brannerite-type ZnV2O6 (C2/m): calculated and measured properties

Static dielectric constant
- calculated, PBEsol: 22.2
- calculated, r2SCAN+rVV10: 22
- calculated, r2SCAN+U: 19.6
- calculated, r2SCAN: 18.9
- measured: 14.6 (polycrystal, microwave dielectric measurement)

Band gap
- calculated, r2SCAN+U+rVV10: 2.51 eV
- calculated, mBJ: 2.66 eV
- calculated, PBE: 2.18 eV
- calculated, LDA: 2.06 eV
- calculated, r2SCAN: 2.62 eV
- calculated, HSE06: 3.79 eV
- calculated, MN12-SX: 3.80 eV
- calculated, GW (G0W0@PBEsol): 3.86 eV
- calculated, TASK: 2.89 eV
- calculated, optB88-vdW: 2.16 eV
- calculated, GW (G0W0@r2SCAN): 4.05 eV
- calculated, vdW-DF-cx: 2.25 eV
- calculated, PBEsol: 2.17 eV
- calculated, DD-RSH-CAM with spin-orbit coupling: 4.86 eV
- measured: 2.09 eV (powder, diffuse reflectance)

Highest zone-center phonon (calculated without LO-TO splitting)
- calculated, r2SCAN+U: 947 cm⁻¹
- calculated, r2SCAN: 950 cm⁻¹
- calculated, PBEsol: 912.9 cm⁻¹
- calculated, r2SCAN+rVV10: 935 cm⁻¹
- measured: 914 cm⁻¹ (powder, Raman)